{"formula": "TiSnTe4", "sg": "P3m1", "case": "+1.5% biaxial strain in the (0001) plane", "xc": "r2SCAN+rVV10", "mean density of states in a window of roughly ±0.2 eV centred on EF [states/eV per atom]": 0.442, "E(ε) − E(0) [meV/atom]": 2.974, "mean in-plane stress σ∥ (positive = tensile) [GPa]": 1.128}
{"formula": "Hg2SiS4", "sg": "I-42m", "xc": "r2SCAN+SOC", "computed electronic band gap [eV]": 1.52}
{"formula": "Ag2NiSi", "sg": "P63/mmc", "xc": "PBEsol", "enthalpy of formation [eV per atom]": -0.02}
{"formula": "MgGeP2O8", "sg": "C2/m", "xc": "LDA", "enthalpy of formation [eV per atom]": -2.45}
{"formula": "CuAl", "sg": "P2/m", "xc": "MACE-MPA-0 (machine-learned potential)", "atomic volume [Å³/atom]": 13.6, "experiment": "CuAl (C2/m): volume 14.03 Å³/atom (diffraction)"}
{"formula": "CuInSn", "sg": "F-43m", "xc": "LDA", "elastic tensor component C44 [GPa]": 23.88, "VRH Poisson's ratio": 0.353, "aggregate compressional wave velocity VP [km s⁻¹]": 3.821, "transverse elastic wave velocity in the polycrystal [km s⁻¹]": 1.823, "Debye temperature from elastic constants [K]": 224.2}
{"formula": "In4AlPAs4", "sg": "Imm2", "case": "uniaxial strain ∥ [100]: +3%", "xc": "HSE06", "computed lowest direct bandgap [eV]": 0.816, "E(ε) − E(0) [meV/atom]": 6.432, "applied uniaxial stress (σ > 0 for tension) [GPa]": 2.548}
{"formula": "B5N4As", "sg": "I-4", "xc": "PET-MAD-S 1.6+D3(BJ) (machine-learned potential)", "elastic tensor component C44 [GPa]": 317.0, "VRH Poisson's ratio": 0.127, "empirically estimated Vickers hardness [GPa]": 41.73, "aggregate compressional wave velocity VP [km s⁻¹]": 12.35, "transverse elastic wave velocity in the polycrystal [km s⁻¹]": 8.068, "Debye temperature from elastic constants [K]": 1361}
{"formula": "BaCu2In", "sg": "R-3m", "xc": "r²SCAN", "D_calc [g/cm3]": 6.259, "mean nearest-neighbour (NN) spacing [Å]": 2.766, "a-axis lattice constant [Å]": 4.514, "c-axis length [Å]": 17.11, "mean bond length between the Cu site and its 10 nearest neighbours [Å]": 3.001}
{"formula": "Si2S3O", "sg": "C2", "case": "+1% biaxial strain in the (010) plane", "xc": "HSE06", "a-axis lattice constant [Å]": 9.744, "lattice parameter b [Å]": 5.680, "c-axis length [Å]": 5.317, "D_calc [g/cm3]": 2.199, "mean nearest-neighbour (NN) spacing [Å]": 1.881, "minimum first-shell coordination distance d_min of S [Å]": 2.118}
{"formula": "MoNi3", "sg": "Pm-3n", "xc": "HSE06", "enthalpy of formation [eV per atom]": 0.09}
{"formula": "ordered Sr0.75Ca0.25Br2", "sg": "I4/mmm", "case": "uniaxial strain ∥ [001]: -1.5%", "xc": "PET-MAD-S 1.6 (machine-learned potential)", "remark": "without LO-TO splitting", "highest-frequency Γ mode without LO–TO splitting [cm-1]": 164}
{"formula": "Cu2SiS3", "sg": "Cmc2_1", "case": "uniaxial strain ∥ [100]: +1%", "xc": "PBEsol", "atomic volume [Å³/atom]": 17.1}
{"formula": "LaYCu2S4", "sg": "P-3m1", "case": "+1.5% (11-20) biaxial strain", "xc": "PBEsol", "E(ε) − E(0) [meV/atom]": 4.063, "mean in-plane stress σ∥ (positive = tensile) [GPa]": 1.633}
{"formula": "MnAlF5", "sg": "Immm", "xc": "PBEsol", "softest optical mode frequency at q = 0 (negative if unstable) [cm-1]": 35.49}
{"formula": "GaN", "sg": "R3m", "case": "+1.6% biaxial strain in the (0001) plane, other dimensions held", "xc": "HSE06", "computed electronic band gap [eV]": 2.80, "experiment": "unstrained GaN (2H, P63mc): band gap 3.39 eV (300 K)"}
{"formula": "ordered InP0.5Sb0.5", "sg": "I-42d", "xc": "BEEF-vdW", "computed electronic band gap [eV]": 0.00}
{"formula": "InZrCu4", "sg": "F-43m", "xc": "optB88-vdW", "enthalpy of formation [eV per atom]": -0.12}
{"formula": "Hf3TiIn", "sg": "Imm2", "case": "uniaxial strain ∥ [100]: +1%", "xc": "LDA", "mean density of states in a window of roughly ±0.2 eV centred on EF [states/eV per atom]": 1.148, "E(ε) − E(0) [meV/atom]": 0.153, "applied uniaxial stress (σ > 0 for tension) [GPa]": 0.649}
{"formula": "WTa2", "sg": "P-1", "xc": "PBEsol", "mean density of states in a window of roughly ±0.2 eV centred on EF [states/eV per atom]": 0.942}
{"formula": "SrPdAuSi2", "sg": "I-4m2", "xc": "r²SCAN", "atomic volume [Å³/atom]": 19.1}
{"formula": "RhPdZnAl", "sg": "P4mm", "case": "at 12 GPa", "xc": "r²SCAN", "remark": "without LO-TO splitting", "highest-frequency Γ mode without LO–TO splitting [cm-1]": 365}
{"formula": "AgTlS2", "sg": "P-4m2", "xc": "MACE-MPA-0+D3(BJ) (machine-learned potential)", "remark": "without LO-TO splitting", "highest-frequency Γ mode without LO–TO splitting [cm-1]": 251}
{"formula": "Bi2Se3", "sg": "R-3c", "case": "fixed Bi2S3 cell", "xc": "r²SCAN", "remark": "doubtful", "direction-averaged optical dielectric constant": 15.94, "n_avg (long-wavelength limit, mean over directions)": 3.992, "experiment": "unstrained Bi2Se3 (phase not stated): electronic permittivity 29 (in the basal plane, 15 K, infrared reflectance)"}